Computed values

rhombohedral Sb2S2Se in R-3m, #166 was studied in SevenNet-0+D3(BJ) (machine-learned potential), where its volume equals 24.2 Å³/atom.
tetragonal AgBS2 in I-42d, #122 was studied in DFT-r2SCAN (remark: doubtful), where its hole mass (harmonic mean over directions) equals 0.813 m_e.
Within DFT-PBEsol, hexagonal Zr4ZnSnC2 in P-6m2, #187 is found to have a resistivity at 300 K of 56.3 μΩ cm.
Within DFT-PBEsol, monoclinic zirconium titanate (ZrTiO4) in C2, #5 ((001)-plane biaxial strain: -3%) is found to have a calculated band gap of 2.50 eV. Experiment gives unstrained ZrTiO4 (alloy, Pbcn) a band gap of 3.65 eV (diffuse reflectance at room temperature).
hexagonal Ni3In2Ge in P6/mmm, #191 ((11-20)-plane biaxial strain: -0.8%) was studied in DFT-r2SCAN (remark: without LO-TO splitting), where its highest zone-center phonon equals 306 cm-1.
orthorhombic GeSi3 in Pmmn, #59 ((001)-plane biaxial strain: +3%) was studied in TASK, where its calculated smallest direct gap equals 0.765 eV.
Within SevenNet-l3i5 (machine-learned potential), MnFe2Ge in Fm-3m (remark: without LO-TO splitting) is found to have a highest zone-center phonon of 251 cm-1.
Within r2SCAN+rVV10+SOC, orthorhombic W3Ta in Pmm2, #25 is found to have a formation energy of 0.10 eV/atom.
Within DFT-HSE06, PdAl in P213 is found to have a lowest optical phonon at the zone centre (negative if imaginary) of 126.7 cm⁻¹.
Within vdW-DF-cx, monoclinic Lu3HfPd4 in Cm, #8 (-0.8% axial strain in the [001] direction) is found to have a density of states within about 0.2 eV of the Fermi level of 0.557 states/eV per atom.
tetragonal PtNi2Ga in P4/mmm, #123 was studied in DFT-HSE06 (remark: without LO-TO splitting), where its highest zone-center phonon equals 238 cm-1.
Within DFT-PBEsol, monoclinic rubidium carbodiimide (Rb2CN2) in C2/m, #12 is found to have a static dielectric constant of 7.6.
HfZrN2O in I4mm (at 12 GPa) was studied in DFT-r2SCAN (remark: without LO-TO splitting), where its highest zone-center phonon equals 868 cm-1.
Within DFT-PBEsol, 27R-silicon carbide (+1.5% axial strain in the [1-100] direction) (remark: without LO-TO splitting) is found to have a highest zone-center phonon of 934 cm-1. When unstrained SiC (3-layer polytype, F-43m) is measured, the highest zone-centre phonon is 795 cm⁻¹ (Raman).
Within DFT-r2SCAN, L10 MnPd is found to have a lattice constant a of 2.892 Å, a lattice constant c of 3.559 Å, a density of 9.005 g/cm³, a mean distance to the nearest neighbour of 2.710 Å, a shortest distance from Pd to its first shell of neighbours of 2.710 Å and a longest distance from Pd to its first shell of neighbours of 2.892 Å. As measured, it has a = 2.877, c = 3.585 Å (diffraction).
tetragonal PbMgBiH in P4/nmm, #129 was studied in DFT-r2SCAN, where its formation energy equals 0.06 eV/atom.
Within DFT-PBEsol, hexagonal CaZnOTe in P6_3mc, #186 is found to have an electron effective mass of 0.23 m_e.
orthorhombic La2NiGe3 in Pmm2, #25 was studied in DFT-HSE06, where its formation energy equals -0.87 eV/atom.
FeB-type hafnium monoboride was studied in DFT-HSE06, where its density of states within about 0.2 eV of the Fermi level equals 0.300 states/eV per atom.
Within DFT-r2SCAN, monoclinic Fe4Ga4SiGe in C2/m, #12 (remark: not the ground state) is found to have a mean distance from Ge to its 6 nearest neighbours of 2.438 Å and a mean distance from Si to its 6 nearest neighbours of 2.387 Å.
Within DFT-r2SCAN, trigonal Pd9Mg2Cd in P-3m1, #164 (remark: without LO-TO splitting) is found to have a highest zone-center phonon of 251 cm-1.
monoclinic Ba4Tl3InSb4 in Cm, #8 was studied in DFT (LDA) (remark: doubtful: it includes the strain energy of another functional's geometry), where its formation energy equals -0.68 eV/atom.
Within DFT-r2SCAN, tetragonal Co2FeZn in P4/mmm, #123 is found to have a formation energy of -0.05 eV/atom.
Within SevenNet-0 (machine-learned potential), CsRbAu2O4 in Amm2 (at 2 GPa) is found to have a lowest optical phonon at the zone centre (negative if imaginary) of 54.87 cm⁻¹.
tetragonal FeSn4 in I4/mmm, #139 was studied in optB86b-vdW, where its density of states within about 0.4 eV of the Fermi level equals 0.618 states/eV per atom.
Within DFT-r2SCAN, monoclinic La6Sb2Bi3As in C2, #5 is found to have a mean distance from As to its 6 nearest neighbours of 3.177 Å and a mean distance from Bi to its 6 nearest neighbours of 3.309 Å.
Within DFT-r2SCAN, rhombohedral Ba3Pt2AuAs3 in R32, #155 is found to have a density of 8.484 g/cm³, a mean distance to the nearest neighbour of 2.819 Å, a lattice constant a of 7.605 Å, a lattice constant c of 14.35 Å, a mean distance from Au to its 3 nearest neighbours of 2.611 Å and a mean distance from Pt to its 3 nearest neighbours of 2.498 Å.
Within DFT-HSE06, InNi2Sn in P4/mmm is found to have a volume of 15.2 Å³/atom.
hexagonal LiBeN in P6_3/mmc, #194 was studied in DFT-r2SCAN, where its formation energy equals -1.01 eV/atom.
trigonal CaMn2P2 in P-3m1, #164 (-1.5% axial strain in the [0001] direction) was studied in DFT-HSE06, where its magnetic moment equals 2.00 μB/atom.
Within HISS, Ti3Mo3Ge2Si in P-62m is found to have a calculated band gap of 0.00 eV.
monoclinic BeZnCd2S2Se2 in Pm, #6 was studied in r2SCAN+D3(BJ)+SOC, where its volume equals 22.0 Å³/atom.